Simulation summary

[r2SCAN+rVV10] monoclinic C5H8ClN3 (No. 12): average volume per atom = 9.4 A^3/atom [measured: volume 9.72 Å³/atom (100 K, diffraction)]
[r2SCAN] monoclinic Ba4 Er1 O12 Ru3 (No. 8): electron effective mass along b = 2.9 m₀, conduction-band effective mass along the [101] axis = 20 m₀
[r2SCAN] orthorhombic Ag5 Al1 Zn2 (No. 55): average Bader volume of Ag = 18.3 Å³, average Bader volume of Zn = 13.6 Å³, average Bader volume of Al = 10.6 Å³
[r2SCAN+U] tetragonal Bi1 Mg30 Mn1 O32 (No. 123): average volume per atom = 9.7 A^3/atom
[r2SCAN+rVV10] monoclinic K2 Rb1 S4 U1 (No. 10): electron effective mass along b = 8.2 m₀, effective mass of electrons at an angle of 2° to [101] = 50 m₀
[r2SCAN+U] In2AlMoO6 (R3): average Bader volume of In = 11.9 Å³, average Bader volume of Al = 3.3 Å³, average Bader volume of Mo = 12.3 Å³, average Bader volume of O = 12.3 Å³
[r2SCAN+rVV10] monoclinic Cd1 Cs1 Sc1 Se3 (No. 11): me* (DOS) = 2.2 m₀, effective density of states at the conduction band edge at 300 K = 8.5e+19 per cm³, CB1–CB2 separation = 0.17 eV, hole effective mass mp* = 1.0 m₀, effective hole mass for density of states calculations = 1.5 m₀, valence band effective density of states Nv at 300 K = 4.7e+19 per cm³
[r2SCAN+SOC] C8HCsN4O2 (P-1): valence-band spin splitting = 0.00 meV, valence-band spin-splitting coefficient α = 0.00 eV Å, conduction-band spin splitting = 0.00 meV, spin-splitting parameter α of the conduction band = 0.00 eV Å
[r2SCAN] hexagonal Nb4 S8 Sb1 (No. 194): optical reflectivity R at 450 nm = 38 %, optical reflectivity R at 550 nm = 38 %, optical reflectivity R at 633 nm = 36 %, optical reflectivity R at 650 nm = 36 %
[r2SCAN+rVV10] monoclinic Ag3 Br6 Cl2 Re1 (No. 12): Cl 3p orbital occupancy per atom = 5.5, occupied Cl 3p band center relative to the Fermi level = -3.16 eV
[r2SCAN+rVV10] YAgBr4 (C2/m): in-plane electron mass = 0.79 m₀, me* (DOS) = 3.7 m₀, effective density of states at the conduction band edge at 300 K = 1.8e+20 per cm³, CB1–CB2 separation = 0.82 eV, hole effective mass mp* = 1.2 m₀, mh* (∥ layers) = 0.95 m₀
[r2SCAN] cubic Dy1 Na1 O8 Pd6 (No. 200): ⟨q_Bader⟩(Na) = 0.89 e, ⟨q_Bader⟩(Dy) = 2.18 e, ⟨q_Bader⟩(Pd) = 0.84 e, ⟨q_Bader⟩(O) = -1.02 e